molybdenum vanadium nitride MoVN (P3m1); GGA-PBEsol; average volume per atom: 11.2 A^3/atom
Ni-Cu-Al compound Ni2CuAl (Pmmm); GGA-PBEsol; average volume per atom: 11.2 A^3/atom
In3P2As (C222); r²SCAN; average volume per atom: 26.6 A^3/atom
Zn2Cd3STe4 (Cm), (010)-plane biaxial strain: -2.4%; GGA-PBEsol; average volume per atom: 28.7 A^3/atom
CoCdOS (P4/nmm); GGA-PBEsol; average volume per atom: 14.6 A^3/atom
Pb2Zn2S3Te (Pm); GGA-PBEsol; average volume per atom: 25.6 A^3/atom
zirconium titanium sulfide ZrTiS4 (P-1); SCAN+rVV10; average volume per atom: 18.9 A^3/atom
zirconium titanium platinum silicide ZrTiPt2Si2 (P-4m2), (100)-plane biaxial strain: -2.4%; MACE-MPA-0+D3(BJ) (machine-learned potential); average volume per atom: 17.2 A^3/atom
4H-Ge (P63/mmc), -1.6% uniaxial strain along [11-20]; SG4; average volume per atom: 22.4 A^3/atom [experimental value: unstrained Ge (Fd-3m): volume = 22.64 Å³/atom (298 K, diffraction)]
rock-salt ScSe (Fm-3m), +2% biaxial strain in the (001) plane; MS1; average volume per atom: 21.3 A^3/atom [experimental value: unstrained ScSe (Fm-3m): volume = 20.09 Å³/atom (diffraction)]
cesium gallium bismuth oxide Cs2Ga2Bi2O (C2/m); HSE; average volume per atom: 32.7 A^3/atom
Si7C (Pmm2); LAK; average volume per atom: 17.5 A^3/atom